(NH4)2SrFe(CN)6·2H2O (C2/c): calculated and measured properties

Volume: calculated: r2SCAN+rVV10 10.78 Å³/atom | experiment: 11.07 Å³/atom (150 K, diffraction)